Task: estimate the r²SCAN result for bcc La.
Answer: mean atomic volume 38.4 Å³/atom
Experimentally, La (Fm-3m) has a volume of 37.13 Å³/atom (diffraction).

Q: What does optB88-vdW give for LiCH3O3 (space group Pna21) (-1% biaxial strain in the (001) plane) (remark: doubtful)?
A: The mh* (harmonic average over directions) is 5.047 m_e.

Q: What does GGA-PBE give for Ga1 In1 N3 Sc1 (space group I4mm, #107)?
A: The E_f is -0.42 eV/atom.

Task: estimate the PET-OMAD-S (machine-learned potential) result for ordered Sn0.5Ge0.5Te (space group Imma, #74).
Answer: ΔE vs. R-3m order 11.05 meV/atom

Task: estimate the MACE-MPA-0 (machine-learned potential) result for ordered CdS0.5Se0.25Te0.25 (space group P4mm, #99) (remark: doubtful: it includes the strain energy of another functional's geometry).
Answer: E_f -0.42 eV/atom

Q: What does GW (G0W0@PBE) give for KMgScN2 (space group P-4m2)?
A: The theoretical min. direct gap is 3.355 eV.

Task: estimate the GGA-PBEsol result for β-CuBr.
Answer: mean atomic volume 22.0 Å³/atom
Measurements on CuBr (P63mc) find a volume of 23.77 Å³/atom (diffraction).

Q: What does PBE+D3(BJ) give for Fe4STe3 (space group Pmm2)?
A: The mean atomic volume is 19.2 Å³/atom.

Q: What does GGA-PBEsol give for InBN2 (space group P3m1)?
A: The lowest ω_opt(Γ) (< 0 if imaginary) is 179.9 cm-1.

Q: What does GGA-PBEsol give for Co3 Ge1 Pd1 Si3 (space group R3, #146) (+1% (0001) biaxial strain)?
A: The density of states within about 0.2 eV of the Fermi energy is 0.441 states/eV per atom.

Q: What does GFN1-xTB (tight binding) give for TiSi6C7 (space group R3m) (+1.5% uniaxial strain along [0001], other dimensions held)?
A: The theoretical min. direct gap is 0.762 eV.

Task: estimate the GGA-PBEsol result for Nb2 Re1 V1 (space group P2/m, #10).
Answer: bulk elastic modulus 235 GPa

Q: What does PET-OMAD-S (machine-learned potential) give for Cl2 Mg4 N1 Sb1 (space group I-4m2, #119)?
A: The mean atomic volume is 19.3 Å³/atom.

Q: What does rev-vdW-DF2 give for NbMoTe4 (space group P-6m2)?
A: The mean atomic volume is 25.9 Å³/atom.

Task: estimate the EAM (force field) result for Cu2 Ni1 (space group Immm, #71).
Answer: mean atomic volume 11.5 Å³/atom

Task: estimate the GGA-PBEsol result for Au7Cu (space group C2/m) (+2% biaxial strain in the (100) plane).
Answer: mean in-plane stress (negative in compression) 3.172 GPa

Task: estimate the GGA-PBE result for BiNiO3 (space group R3c) (spins alternating (0001) planes).
Answer: mean atomic volume 11.7 Å³/atom

Q: What does PBE+D3(BJ) give for P2 Pd3 S8 (space group P-3m1, #164) (under uniaxial strain of +3% in the [1-100] direction)?
A: The lattice parameter along the a axis is 6.934 Å, the c is 7.189 Å, the density is 3.602 g/cc, the average nearest-neighbor distance ⟨dNN⟩ is 2.112 Å, the smallest first-neighbour distance of phosphorus is 1.915 Å and the distance from phosphorus to the furthest atom in its first coordination sphere is 2.126 Å.
When unstrained P2 Pd3 S8 (trigonal, P-3m1) is measured, a = 6.836, c = 7.239 Å (single crystal).

Q: What does GGA-PBEsol give for wurtzite GaN (+2% (0001) biaxial strain)?
A: The mh* (harmonic average over directions) is 0.326 m_e, the E_strain is 11.43 meV/atom and the mean in-plane stress (negative in compression) is 7.887 GPa.
Measurements on unstrained GaN (P63mc) find a hole mass of 0.6 m_e (density-of-states).

Q: What does GGA-PBEsol give for ordered Sc0.5Al0.5N (space group P3m1, #156) (under uniaxial strain of -1.2% in the [11-20] direction) (remark: doubtful)?
A: The electron effective mass is 0.81 m_e.

Q: What does PBE+D3(BJ) give for Mo2 Re1 Se8 W1 (space group P-6m2, #187) ((0001)-plane biaxial strain: +2%, cell clamped out of plane)?
A: The average nearest-neighbor distance ⟨dNN⟩ is 2.536 Å, the smallest first-neighbour distance of tungsten is 2.546 Å and the distance from tungsten to the furthest atom in its first coordination sphere is 2.546 Å.

Q: What does GGA-PBE give for Ni3Ge5As6 (space group I-43m)?
A: The largest on-site spin moment is 0.000 μB.

Task: estimate the GGA-PBE result for beta-Ca3Al2N4 (under uniaxial strain of -2% in the [001] direction).
Answer: lattice parameter along the a axis 10.69 Å, b 8.327 Å, c 5.432 Å, density 3.165 g/cc, average nearest-neighbor distance ⟨dNN⟩ 2.088 Å and smallest first-neighbour distance of aluminum 1.893 Å
In the lab, unstrained Ca3Al2N4 (monoclinic, first polymorph) shows a density of 3.097 g/cm³ (single crystal, calculated from X-ray cell).

Q: What does GGA-PBE give for BeCo (space group Pm-3m)?
A: The mean atomic volume is 8.8 Å³/atom.
Experiment gives BeCo (Pm-3m) a volume of 8.85 Å³/atom (diffraction).